First-principles data

zinc-blende AlP [F-43m], at 3 GPa by optB86b-vdW -> theoretical minimum vertical band gap 3.479 eV; vs experimental value: AlP (F-43m) at ambient pressure: smallest direct gap = 3.62 eV (experimental value from Madelung's handbook)
AlIn₃P₄ [P4̄m2, No. 115] by PBE0 -> theoretical minimum vertical band gap 2.623 eV; vs experimental value: AlIn3P4 (alloy, P63mc): band gap = 2.05 eV (nanostructure, 300 K, cathodoluminescence)
C [Fd-3m], +1.6% uniaxial strain along [001], other dimensions held by PBE0@PBE -> theoretical minimum vertical band gap 7.433 eV; vs experimental value: unstrained C (diamond, Fd-3m): smallest direct gap = 7.3 eV
3C-SiC [F-43m], +1.2% uniaxial strain along [110] by MS2 -> theoretical minimum vertical band gap 4.768 eV; vs experimental value: unstrained SiC (3C, F-43m): smallest direct gap = 5.8 eV (X5v-X1c critical point transition, assigned with band calculation, reflectivity)
Al2AsSb [P-4m2] by hybrid DFT (HSE06) -> theoretical minimum vertical band gap 1.418 eV
InGa₂N₃ [P3m1, No. 156] by TPSS -> theoretical minimum vertical band gap 0.263 eV
B1 sodium iodide, pressurized to 2 GPa by DFT (LDA) -> theoretical minimum vertical band gap 3.710 eV; vs experimental value: NaI (Fm-3m) at ambient pressure: band gap = 5.89 eV
Si₂As₂O [Cmc2₁, No. 36] by PBE0@PBE -> theoretical minimum vertical band gap 2.517 eV
NaCl-type lithium hydride, pressurized to 20 GPa by GW (G₀W₀@LDA) -> theoretical minimum vertical band gap 4.165 eV
GaInO₃ II by HSE06@PBE -> theoretical minimum vertical band gap 3.372 eV; vs experimental value: GaInO3 (β-Ga2O3 type, C2/m): band gap = 3.3 eV (approximate)
hexagonal Li3Sb [P63/mmc] by HSE06@PBE -> theoretical minimum vertical band gap 2.457 eV; vs experimental value: Li3Sb (Fm-3m): smallest direct gap = 3.1 eV (film, optical)
wurtzite aluminium nitride [P6₃mc, No. 186], -0.5% (0001) biaxial strain by DFT (r2SCAN) -> theoretical minimum vertical band gap 5.003 eV; vs experimental value: unstrained AlN (P63mc): band gap = 6.19 eV (7 K)